1. Ni3Sn4 in No. 12, biaxially strained by -1% in the (100) plane: PBEsol density of states within about 0.2 eV of the Fermi level 0.391 states/eV per atom, energy relative to the unstrained cell 2.211 meV/atom, mean in-plane stress, positive in tension -1.994 GPa
2. In2Ga3AlSb6 in No. 8: PBEsol volume 31 Å³/atom
3. FeNiP in No. 6, biaxially strained by +1% in the (010) plane: PBE largest spin moment on one atom 2.031 μB, energy relative to the unstrained cell 2.044 meV/atom, mean in-plane stress, positive in tension 2.937 GPa
4. rutile NiF2 in No. 136, biaxially strained by +0.8% in the (001) plane: PBE mean electron effective mass 2.15 m_e
5. VMoSSeTe2 in No. 156, under an applied pressure of 0.5 GPa: LDA net magnetic moment 0.1 μB/atom
6. InGa2As3 in P3m1: PBEsol shear modulus (Hill average) 34.49 GPa, Young's modulus (Hill average) 87.46 GPa, elastic constant C11 112.6 GPa, elastic constant C12 39.82 GPa, elastic constant C13 33.19 GPa, elastic constant C33 127.6 GPa
7. Ti2Sn2S7Se, sheet, +3.2% uniaxial strain along a shortest lattice vector: PET-MAD-S 1.6 (machine-learned potential) energy relative to the unstrained cell 7.620 meV/atom, uniaxial stress, positive in tension 2.007 N/m
8. BaLi2SnSe4 in No. 121: PBE hole mass (harmonic mean over directions) 0.757 m_e
9. Al2BiAs in P-4m2, on the lattice of Al2SbAs: r2SCAN mean distance to the nearest neighbour 2.528 Å, mean distance from the Bi site to its 4 nearest neighbours 2.659 Å
10. Au3PdSn4 in P2/m, +1% uniaxial strain along [100]: PET-OMat-S (machine-learned potential) volume 23 Å³/atom
11. Bi2Sb2STe5 in C2/m: r²SCAN+D3(BJ) calculated smallest direct gap 0.312 eV
12. ReSSe in R3m: PBE+D3(BJ) density 9.197 g/cm³, mean distance to the nearest neighbour 2.437 Å, lattice constant a 3.131 Å, lattice constant c 18.96 Å, mean distance from the Re site to its 6 nearest neighbours 2.474 Å
13. Mg14MoGa in No. 38: PBEsol density of states within about 0.4 eV of the Fermi level 0.559 states/eV per atom
14. LaTaN2F2 in No. 36, under +1.12% shear between [001] and [010]: PBE mean distance to the nearest neighbour 2.094 Å, shortest distance from La to its first shell of neighbours 2.509 Å, longest distance from La to its first shell of neighbours 2.696 Å
15. Cr2Tl in I4/mmm, +1.5% biaxial strain in the (001) plane: PET-MAD-S 1.6 (machine-learned potential) (remark: without LO-TO splitting) highest zone-center phonon frequency 290 cm-1
16. In2SeS in P-3m1: PBEsol+D3(BJ) hole mass (harmonic mean over directions) 0.168 m_e
17. Ga2TeSe in P4/mmm: TPSS formation energy -0.1 eV/atom
18. Hf2ZrS3Se3 in No. 156, biaxially strained by +1.5% in the (0001) plane: r²SCAN+D3(BJ) volume 24 Å³/atom
19. SiC in I-4m2, -2% biaxial strain in the (001) plane: r2SCAN density of states within about 0.2 eV of the Fermi level 0.175 states/eV per atom, mean in-plane stress, positive in tension -5.018 GPa
20. HfRu2NbO8 in P2/m: SevenNet-l3i5 (machine-learned potential) volume 12 Å³/atom
21. ordered Mg0.5Zn0.5O in No. 156: r2SCAN volume 12 Å³/atom
22. Na2Ni2F7 in No. 74: r2SCAN calculated gap between filled and empty bands at the mesh's k-points, which can be wider than the band gap (0 if under 0.1 eV) 0.00 eV
23. YSc2InN4 in No. 8, uniaxially strained by +1% along [100]: PBEsol lattice constant a 21.43 Å, lattice constant b 3.276 Å, lattice constant c 5.681 Å, density 5.848 g/cm³, mean distance to the nearest neighbour 2.277 Å, shortest distance from Sc to its first shell of neighbours 2.219 Å
24. Hf3MoSi4 in No. 6: PBE formation energy -0.6 eV/atom
25. K2NaMnF6 in No. 139, biaxially strained by +2.4% in the (001) plane: PBE largest spin moment on one atom 3.610 μB, energy relative to the unstrained cell 3.507 meV/atom, mean in-plane stress, positive in tension 1.781 GPa
26. ordered GeSe1.5S0.5, freestanding sheet: LDA formation energy -0.1 eV/atom
27. Pd2Si in No. 194: PBEsol volume 14 Å³/atom; vs experimental value: Pd2Si (P-62m): volume = 13.94 Å³/atom (diffraction)
28. TaNb3AsP3 in No. 25, uniaxially strained by -1.5% along [100]: RPBE (remark: doubtful) density of states within about 0.2 eV of the Fermi level 0.126 states/eV per atom
29. TiAl in P4/nmm, -1% uniaxial strain along [100]: PBEsol volume 16 Å³/atom
30. Nb4TiCN4 in R3m, at 7.5 GPa: PBE calculated band gap 0.0 eV
31. wurtzite LiBr in No. 186, ε = -4.5% along [1-100], all other strain components zero: GW (G₀W₀@PBE) calculated band gap 7.4 eV; vs experimental value: unstrained LiBr (NaCl structure, Fm-3m): band gap = 7.95 eV
32. LiCl in P63mc: r2SCAN volume 20 Å³/atom; vs experimental value: LiCl (Fm-3m): volume = 17.00 Å³/atom (diffraction)